ClF<sub>3</sub>Na<sub>4</sub> in Pm-3m was studied in MACE-MPA-0 (machine-learned potential), where its volume per atom equals 16.5 Å^3/atom.

CaH2O2 in P-3m1 was studied in r2SCAN+D3(BJ), where its volume per atom equals 10.5 Å^3/atom. In the lab, it shows a volume of 10.97 Å³/atom (298 K, diffraction).

zinc-blende ZnSe in F-43m was studied in PBE, where its volume per atom equals 23.6 Å^3/atom. In experiments on ZnSe (F-43m), the volume is 22.76 Å³/atom (diffraction).

ScInGaAlS6 in R3 was studied in MACE-MPA-0 (machine-learned potential), where its volume per atom equals 20.0 Å^3/atom.

Within PBE+D3(BJ), CLi in Immm is found to have a volume per atom of 11.1 Å^3/atom. In experiments on CLi (Immm), the volume is 11.99 Å³/atom (diffraction).

Within PBE+D3(BJ), HfPtSe4 in C2/m is found to have a volume per atom of 23.1 Å^3/atom.

Within MACE-MPA-0+D3(BJ) (machine-learned potential), CaTiO3 in R-3 is found to have a volume per atom of 12.1 Å^3/atom. As measured, CaTiO3 (Pnma) has a volume of 11.18 Å³/atom (diffraction).

Within PET-OMat-S (machine-learned potential), Zn6WTeN8 in Pm is found to have a volume per atom of 12.8 Å^3/atom.

GaInNSb in P3m1 was studied in PBEsol, where its volume per atom equals 21.4 Å^3/atom.

Within PET-OMAD-S (machine-learned potential), W in Im-3m is found to have a volume per atom of 15.7 Å^3/atom. When it is measured, the volume is 15.85 Å³/atom (diffraction).

Within PBEsol, TaAsP in C2/m is found to have a volume per atom of 16.7 Å^3/atom.

chalcopyrite Sb<sub>2</sub>SnZn was studied in r2SCAN, where its volume per atom equals 31.6 Å^3/atom.

cubic antiperovskite Ba<sub>3</sub>NSb in Pm-3m was studied in PBE, where its volume per atom equals 33.7 Å^3/atom.

Ga<sub>2</sub>N<sub>3</sub>Y in Cmc2<sub>1</sub> was studied in PET-OMat-S (machine-learned potential), where its volume per atom equals 13.5 Å^3/atom.

O<sub>4</sub>SnTi in I-4m2 was studied in rigid-ion Morse (force field), where its volume per atom equals 12.3 Å^3/atom.

Within PBEsol, Co<sub>8</sub>MoTi<sub>3</sub> in P-4m2 is found to have a volume per atom of 11.8 Å^3/atom.

Sn2Si2Ge3C in R3m was studied in PBE, where its volume per atom equals 22.3 Å^3/atom.

Within PET-OMat-S (machine-learned potential), Hf<sub>3</sub>O<sub>8</sub>Zr in I-42m is found to have a volume per atom of 11.3 Å^3/atom.

Within PET-OMat-S (machine-learned potential), CsRbB2C14 in Imm2 is found to have a volume per atom of 14.6 Å^3/atom.

Al<sub>2</sub>AsP in P-4m2 was studied in r2SCAN, where its volume per atom equals 21.6 Å^3/atom.

rock-salt CdTe in Fm-3m was studied in LDA, where its volume per atom equals 26.3 Å^3/atom. Measurements on CdTe (F-43m) find a volume of 34.01 Å³/atom (diffraction).

Li<sub>2</sub>NbO<sub>6</sub>Ta in R3 was studied in PET-OMat-S (machine-learned potential), where its volume per atom equals 10.9 Å^3/atom.

TaNbC2 in P-6m2 was studied in SevenNet-0 (machine-learned potential), where its volume per atom equals 13.3 Å^3/atom.

B1 FRb was studied in r2SCAN, where its volume per atom equals 22.4 Å^3/atom. Experiment gives FRb (Fm-3m) a volume of 22.43 Å³/atom (diffraction).